- orthorhombic RuRh₃Al₈ (space group Immm): BEEF-vdW calculated band gap 0.00 eV
- CoAuSn₄, (10-10) film, ~8 Å slab cut parallel to {211} of the cubic parent structure, with In occupying the outermost Sn sites: HSE06 calculated band gap 0.00 eV
- (100) tetragonal ThAsS surface (space group P4/nmm), 6.0-Å-thick slab: HSE06 calculated band gap 0.00 eV
- Ti2RuB2 (space group P4/mbm), (100) surface, 5.8 Å film: HSE06 calculated band gap 0.00 eV
- MgSnN₂, (100) film, thickness ≈ 9 Å, indexed as {10-10} in the underlying hexagonal cell: HSE06 calculated band gap 1.15 eV
- ScPdSi, (11-20) film, ~11 Å thick, indexed on the ordered crystal's axes, outermost Pd replaced by Au: HSE06 calculated band gap 0.00 eV
- hexagonal La₃Pt₂AuIn₃ (space group P6̄2m): HSE12s calculated band gap 0.00 eV
- orthorhombic La₂Sb (space group Pnma): vdW-DF3-opt2 calculated band gap 0.00 eV [experiment: La2Sb (I4/mmm): band gap = 0 eV (a metal, no gap)]
- tetragonal Cd₄Zr₃ScBi₄ (space group I4̄2m): vdW-DF-cx calculated band gap 0.00 eV
- HfZr3Co4Zn2 (space group C2): WC calculated band gap 0.00 eV
- (010) monoclinic In₃AsS₃ surface (space group Cm), 8.1-Å-thick slab: HSE03 calculated band gap 2.18 eV
- (100) tetragonal PdAuAgIn surface (space group I4̄m2), 6.2-Å-thick slab: HSE06 calculated band gap 0.00 eV
- (110) monoclinic Ag₄CuAl₃ surface (space group P2/m), 7.4-Å-thick slab: HSE06 calculated band gap 0.00 eV
- tetragonal AgTlI₂ (space group I4/mcm): HSE06 calculated band gap 2.24 eV
- (100) tetragonal WZnAl₂ surface (space group I4̄m2), 3.7-Å-thick slab: LDA calculated band gap 0.00 eV
- BaEu2Cu6Al3 (space group C2/m): PBEsol calculated band gap 0.00 eV
- (112̄0) rhombohedral Sc₄Ag₂CuAl surface (space group R3̄m), 7.1-Å-thick slab: HSE06 calculated band gap 0.00 eV
- (100) tetragonal Sr₂Ag₂NiO₂Se₂ surface (space group I4/mmm), 7.9-Å-thick slab: r2SCAN calculated band gap 0.00 eV
- monoclinic SnCl₂ (space group C2/m), sheet, 1 layer thick: HSE12 calculated band gap 3.43 eV [experiment: bulk SnCl2 (Pnma): band gap = 3.9 eV (300 K, diffuse reflectance)]
- tetragonal Ba₃ZnN₂O (space group P4/mmm): HSE06 calculated band gap 1.31 eV
- orthorhombic InGa₃PSb₃ (space group Amm2): LDA calculated band gap 0.00 eV
- tetragonal Ti₃Pd₄Sb₄ (space group I4̄2m): PBEsol calculated band gap 0.58 eV
- (100) tetragonal Au₅Ag₄ surface (space group I4/mmm), 13.0-Å-thick slab: PBEsol calculated band gap 0.00 eV
- WNiAl (space group Cmmm), (100) surface, 8.1 Å film: HSE06 calculated band gap 0.00 eV
- rhombohedral NpO₂F₂ (space group R3̄m), sheet, 2L: rVV10 calculated band gap 0.28 eV
- (100) monoclinic Sr₂Ag₂In surface (space group C2/c), 10.2-Å-thick slab: r2SCAN calculated band gap 0.00 eV
- NaTbSe2 (space group R-3m): HSE06 calculated band gap 2.50 eV
- tetragonal DyAgSb₂ (space group P4/nmm): HSE06 calculated band gap 0.00 eV
- HfZr2S3Se3 (space group Cm): r²SCAN+D3(BJ) calculated band gap 0.93 eV
- (010) monoclinic TiAu₉ surface (space group C2/m), 6.0-Å-thick slab: r2SCAN calculated band gap 0.00 eV
- (112̄0) rhombohedral K₄CdBi₂ surface (space group R3̄m), 9.1-Å-thick slab: LDA (remark: doubtful: the gap is so narrow that the bands may be crossed or inverted) calculated band gap 0.09 eV
- HfMo2N3 (space group P6322), (10-10) surface, 4.3 Å film: HISS calculated band gap 0.00 eV